Computed values

[r2SCAN+D3(BJ)] ordered GaSe₀.₈₇₅S₀.₁₂₅ in Pm: hole mass (harmonic mean over directions) = 0.334 m_e
[MACE-MPA-0 (machine-learned potential)] HfNTi in Pmn2₁, [010] axis strained uniaxially by +3.6%: energy relative to the unstrained cell = 12.13 meV/atom, uniaxial stress, positive in tension = 8.014 GPa
[GGA-PBEsol] yuanjiangite (AuSn), +2% [112̄0] uniaxial strain, lateral dimensions fixed: lowest optical phonon at the zone centre (negative if imaginary) = 49.14 cm⁻¹
[rev-vdW-DF2] PbS₃Sn in R3m, +1.6% equibiaxial strain in (0001): volume = 25 Å³ per atom
[CHGNet 0.3.0 (machine-learned potential)] t-O₂Zr, [001] axis strained uniaxially by +2% (remark: without LO-TO splitting): highest zone-center phonon = 572 cm⁻¹; vs observed: unstrained O2Zr (tetragonal, P42/nmc): highest zone-centre phonon = 648 cm⁻¹ (powder, Raman spectroscopy)
[PBE+D3(BJ)] BH₄Na in Cmcm (remark: doubtful: the cell isn't fully relaxed): volume = 9 Å³ per atom
[GGA-PBE] WCr7 in P2/m (remark: doubtful: it includes the strain energy of another functional's geometry): formation energy = 0.1 eV per atom
[PET-MAD-S 1.6 (machine-learned potential)] OSiZr in P4/nmm: bulk modulus = 166 GPa
[PET-OMAD-S (machine-learned potential)] ordered Hf₀.₂₅Zr₀.₂₅Ti₀.₅Si in Pm, [010] axis strained uniaxially by +1.5%: volume = 16 Å³ per atom
[GGA-PBE] fcc Ti: elastic constant C44 = 58.62 GPa
[MACE-MPA-0 (machine-learned potential)] B1 FNa, external pressure of 3 GPa: volume = 12 Å³ per atom; vs observed: FNa (Fm-3m) at ambient pressure: volume = 12.44 Å³/atom (303 K, diffraction)
[LDA] ordered Sc₀.₅In₀.₅N in R3̄m: bulk modulus = 210 GPa